[r2SCAN+rVV10] X2-Y2SiO5 (space group C2/c): formation energy from the elements = -3.71 eV/atom [lab value: formation enthalpy -2868 kJ/mol (high-temperature drop solution calorimetry)]